Computed values

Crystal	Symmetry	System	Functional	Remark	Result	experiment
PbSO4	-	sheet, on the lattice of SnSO4	PW91	-	electron affinity (EA) 3.47 eV	-
Pb3Sn2Se2Te3	No. 107	+1.5% strain applied along the [110] axis	DFT (r2SCAN)	-	electron effective mass m* 0.41 m_e	-
SbNbC2	-	sheet, keeping the SbVC2 lattice	LDA+U	doubtful	electron affinity (EA) 5.67 eV	-
MgCuSn	F-43m	-	PW91	-	volume 20.2 Å³/atom	volume = 20.09 Å³/atom (diffraction)
Ag2NiSn	No. 6	(001)-plane biaxial strain: +2.25%	DFT (PBEsol)	-	length of lattice vector a 5.310 angstrom; lattice parameter b 4.546 angstrom; unit-cell parameter c 5.510 angstrom; mass density 9.820 g/cc; average nearest-neighbor distance 2.680 angstrom; shortest Sn–neighbor distance in the first coordination shell 2.616 angstrom	-
MnNi	No. 38	+2% strain applied along the [010] axis	optB88-vdW	-	volume 11.3 Å³/atom	unstrained MnNi (P4/mmm): volume = 11.89 Å³/atom (diffraction)
Mg2AsI	R3m	-	PBE+D3(BJ)	-	length of lattice vector a 4.405 angstrom; unit-cell parameter c 21.89 angstrom; mass density 3.393 g/cc; average nearest-neighbor distance 2.602 angstrom	-
ordered AgCl0.5Br0.5	No. 156	-	SevenNet-l3i5 (machine-learned potential)	-	formation energy from the elements -0.46 eV atom⁻¹	-
thenardite (sodium sulphate)	-	-	DFT (PBEsol)	-	volume 12.8 Å³/atom	volume = 12.67 Å³/atom (diffraction)
B1 lead telluride	-	-	GW (G₀W₀@PBEsol)	-	calculated band gap 0.97 eV	band gap = 0.32 eV (rock salt, 300 K)
InGa5N6	No. 8	(001)-plane biaxial strain: -1%	SevenNet-0 (machine-learned potential)	-	volume 12.3 Å³/atom	-
zirconium dioxide (ZrO2)	No. 29	(001)-plane biaxial strain: -2%	HSE06@PBE	-	calculated direct band gap 5.922 eV	unstrained ZrO2 (monoclinic, P21/c): smallest direct gap = 5.3 eV (electron energy loss spectroscopy)